r2SCAN meta-GGA run on tetragonal ThAs2 (P4/nmm) finished: volume = 24.2 Å³ per atom [observed: volume = 23.86 Å³/atom (diffraction)]
PBE0@PBE run on ZrSi3O8 (P-4m2) finished: theoretical band gap = 7.14 eV
HSE06@PBE run on orthorhombic Hf2SnZrSi4O16 (Immm), under biaxial strain of -3.6% in the (001) plane finished: theoretical smallest direct gap = 4.308 eV
DFT (PBEsol) run on rhombohedral ordered FeGe0.25Si0.75 (R3), under biaxial strain of -2% in the (0001) plane finished: volume = 10.8 Å³ per atom
r2SCAN meta-GGA run on hexagonal IrPdSi (P-62m) finished: energy of formation = -0.55 eV per atom
RPBE run on rhombohedral Fe2Mn3AgO8 (R3m), pressure: 3 GPa finished: net moment = 1.14 μB per atom
DFT (PBE) run on Si2GeSn (P3m1), -3% biaxial strain in the (0001) plane finished: volume = 23.7 Å³ per atom
rigid-ion Morse (force field) run on rhombohedral TiMg2SiO6 (R3) finished: bulk modulus = 177 GPa
DFT (PBE) run on monoclinic SnGeSi4N8 (Pm), under biaxial strain of +1% in the (001) plane finished: theoretical smallest direct gap = 2.718 eV
DFT (PBE) run on cubic CuO2 (Fd-3m) finished: lattice constant a = 8.277 Å, density = 4.476 g/cm³, mean distance to the nearest neighbour = 1.946 Å
HSE06@PBE run on orthorhombic PtZnO3 (Cmcm), pressure: 4 GPa finished: theoretical smallest direct gap = 3.056 eV
DFT (PBEsol) run on tetragonal Sn6LaCa (P4/mmm) finished: volume = 26.1 Å³ per atom